## Sr2InTaO6 (C2/m, #12)
DFT (PBEsol) results
remark: without LO-TO splitting
ω_max(Γ): 804 cm⁻¹

## LaBiRuAlO6 (R3, #146), at p = 3 GPa
DFT (PBEsol) results
remark: without LO-TO splitting
ω_max(Γ): 723 cm⁻¹

## GaAl4N2P3 (I-4m2, #119)
PET-OMat-S (machine-learned potential) results
remark: without LO-TO splitting
ω_max(Γ): 577 cm⁻¹

## In2AlAs2Sb (I-4m2, #119), at p = 1.5 GPa
r2SCAN meta-GGA results
remark: without LO-TO splitting
ω_max(Γ): 338 cm⁻¹

## Ni2SiO4 (Fd-3m), -0.8% biaxial strain in the (110) plane
Hartree-Fock results
remark: without LO-TO splitting
ω_max(Γ): 917 cm⁻¹
measured: unstrained Ni2SiO4 (spinel, Fd-3m): highest zone-centre phonon = 849 cm⁻¹ (Raman)

## NaBaLaCl6 (P3), on the lattice of NaBaLaBr6
HSE06 hybrid DFT results
remark: without LO-TO splitting
ω_max(Γ): 196 cm⁻¹

## SrK2SiS3Se (P1, #1)
r2SCAN meta-GGA results
remark: without LO-TO splitting
ω_max(Γ): 512 cm⁻¹

## KAgSbCl6 (C2, #5)
DFT (PBEsol) results
remark: without LO-TO splitting
ω_max(Γ): 260 cm⁻¹

## Ca2InSbO6 (C2/m, #12)
SevenNet-0+D3(BJ) (machine-learned potential) results
remark: without LO-TO splitting
ω_max(Γ): 719 cm⁻¹

## InGa5AlAs7 (R3m, #160)
r2SCAN meta-GGA results
remark: without LO-TO splitting
ω_max(Γ): 373 cm⁻¹

## ordered Na1.5Li0.5SrO2 (Cm, #8), (100) biaxial strain, ε∥ = +2%, ε⊥ = 0
DFT (PBEsol) results
remark: without LO-TO splitting
ω_max(Γ): 451 cm⁻¹

## Pt3Cd (Pm-3m, #221), (001) biaxial strain, ε∥ = +1.6%, ε⊥ = 0
PET-MAD-S 1.6 (machine-learned potential) results
remark: without LO-TO splitting
ω_max(Γ): 171 cm⁻¹